Compound  Space group  Case  lab value  Functional  Remark  Computed band gap [eV]
rutile TiO2  P42/mnm  -  band gap 3.0 eV (rutile)  r2SCAN meta-GGA  -  2.17
NbBiO$_{4}$  Cmmm  -  NbBiO4 (Pnna): band gap 3.08 eV (powder, diffuse reflectance)  HSE06@PBE  -  2.72
Al$_{3}$Ga$_{2}$InN$_{6}$  P3m1  -1% uniaxial strain along [0001]  -  PBE+D3(BJ)  -  1.33
Ga$_{2}$InN$_{3}$  P3m1  +3% biaxial strain in the (0001) plane, other dimensions held  -  HSE06@PBE  -  1.28
Hg$_{3}$CdSTe$_{3}$  Pmm2  +2.25% uniaxial strain along [100]  -  LDA (VWN)  -  0.00
In2GaAlN4  Pm  -  -  HSE06 hybrid DFT  -  1.90
10H-ZnS  P6$_{3}$mc  -  ZnS (phase not stated): band gap 3.8 eV (n-type)  SCAN  -  2.73
Li$_{2}$S  Fm-3m  -  -  HSE06 hybrid DFT  -  4.30
InTe  P6$_{3}$/mmc  -  InTe (P63/mmc): band gap 2.1 eV (film, 1 layer, scanning tunnelling spectroscopy)  LDA (VWN)  doubtful: the gap is so narrow that the bands may be crossed or inverted  0.13
ZnMgO$_{2}$  Pmm2  Pmm2 order  Mg0.5Zn0.5O (alloy): band gap 4.5 eV (film, metastable solid solution)  mBJ  -  3.33
InSbTe$_{3}$  Cm  at 1 GPa  -  DFT (PBEsol)  -  0.00
hexagonal diamond Si  P6$_{3}$/mmc  -1.5% biaxial strain in the (0001) plane  unstrained Si (4-layer polytype, P63/mmc): band gap 1.2 eV (optical transmission)  GW (G0W0 from LDA)  -  1.01
ZrHfO$_{4}$  P-3m1  +6.75% shear strain between [1-100] and [11-20]  -  HSE06@PBE  -  5.98
Ga$_{5}$In$_{2}$As$_{7}$  R3m  +2% biaxial strain in the (0001) plane  -  DFT-LDA  doubtful: the gap is so narrow that the bands may be crossed or inverted  0.05
Ni$_{8}$GeSi$_{7}$  Cm  -1.5% biaxial strain in the (001) plane, other dimensions held  -  DFT-LDA  -  0.00
Si$_{3}$CGe$_{2}$  P3m1  -1.5% biaxial strain in the (10-10) plane, other dimensions held  -  GFN1-xTB (tight binding)  -  0.00